DFT results

ytterbium(II) chloride (YbCl2) (space group Pbca, orthorhombic); r2SCAN+D4; theoretical smallest direct gap: 1.39 eV
1T-zirconium(IV) sulfide (space group P-3m1, trigonal), geometry optimized at the r²SCAN+rVV10 level; DD-r2SCANH with spin-orbit coupling; theoretical smallest direct gap: 2.52 eV
cubic perovskite cesium calcium chloride (space group Pm-3m, cubic), geometry optimized at the r²SCAN+rVV10 level; DD-RSH-CAM with spin-orbit coupling; theoretical smallest direct gap: 9.11 eV
rock-salt BaTe (space group Fm-3m), on the r2SCAN+rVV10 structure; an optimally tuned hybrid with spin-orbit coupling; theoretical smallest direct gap: 3.13 eV
SrCd2Sb2 (space group P-3m1, trigonal), geometry optimized at the r²SCAN+rVV10 level; LC-ωPBE; theoretical smallest direct gap: 4.53 eV
In2BP3O12 (space group P63/m); DFT (r2SCAN); theoretical smallest direct gap: 4.86 eV
Na2Ta4O11 (space group R-3c), on the r2SCAN structure; G0W0 from r2SCAN, plus r2SCAN's shift by spin-orbit coupling; theoretical smallest direct gap: 5.43 eV [measured: smallest direct gap = 4.5 eV (powder, UV-vis diffuse reflectance)]
cubic perovskite strontium titanium oxide; DFT (r2SCAN); theoretical smallest direct gap: 2.63 eV [measured: smallest direct gap = 3.75 eV (cubic perovskite, Γ-Γ)]
monoclinic lanthanum orthophosphate, r²SCAN-relaxed geometry; LC-ωPBE; theoretical smallest direct gap: 13.36 eV [measured: optical gap = 8.0 eV (host exciton creation energy near 10 K)]
cubic Y2O3 (space group Ia-3), on the r2SCAN structure; an optimally tuned hybrid with spin-orbit coupling; theoretical smallest direct gap: 6.56 eV [measured: band gap = 5.6 eV (cubic)]
ferberite (iron(II) tungstate) (space group P2/c, monoclinic); HSE06+D3 (remark: D3 may have made this false); theoretical smallest direct gap: 2.33 eV
Na2Ga2GeS6 (space group Fdd2, orthorhombic), r²SCAN-relaxed geometry; G0W0 from r2SCAN; theoretical smallest direct gap: 4.54 eV [measured: band gap = 3.1 eV (orthorhombic)]
osmium sesquisilicide (Os2Si3) (space group Pbcn, orthorhombic); r2SCAN0; theoretical smallest direct gap: 2.18 eV [measured: band gap = 2.3 eV (orthorhombic)]
Fe2GeO4 (space group Fd-3m), on the r2SCAN+U structure; hybrid DFT (HSE06); theoretical smallest direct gap: 2.15 eV [measured: optical gap = 2.3 eV (spinel, single crystal, approximate, optical absorption edge)]
arsenic(III) iodide (AsI3) (space group R-3, rhombohedral), geometry optimized at the r²SCAN+rVV10 level; B3LYP (remark: it relaxed far from the starting structure); theoretical smallest direct gap: 3.27 eV
spinel CdCr2Se4 (space group Fd-3m); vdW-DF2; theoretical smallest direct gap: 0.58 eV [measured: optical gap = 1.35 eV (spinel, 190 K, optical absorption edge)]
hydroxyl topaz (Al2SiO4(OH)2) (space group Pnma, orthorhombic); RPBE; theoretical smallest direct gap: 5.09 eV
livingstonite HgSb4S8, geometry optimized at the r²SCAN+rVV10 level; r2SCANh; theoretical smallest direct gap: 1.90 eV
K3NaSn3Se8 (space group P4/nbm, tetragonal); AM05; theoretical smallest direct gap: 1.55 eV
Sr2(VO)3(SeO3)5 (space group Pnma, orthorhombic), structure optimized with r2SCAN+U; B3LYP; theoretical smallest direct gap: 4.12 eV
Ba2Cu3O4Cl2 (space group I4/mmm, tetragonal); B3LYP; theoretical smallest direct gap: 3.04 eV
ferrous sulphate (FeSO4) (space group Pnma, orthorhombic); B3LYP; theoretical smallest direct gap: 3.94 eV
CsCuS6 (space group P-1, triclinic), geometry optimized at the r²SCAN+rVV10 level; DD-RSH-CAM with spin-orbit coupling; theoretical smallest direct gap: 2.84 eV [measured: band gap = 2.2 eV]
forsterite (Mg2SiO4) (space group Pnma), on the r2SCAN structure; DD-r2SCANH; theoretical smallest direct gap: 8.98 eV [measured: band gap = 7.8 eV (forsterite)]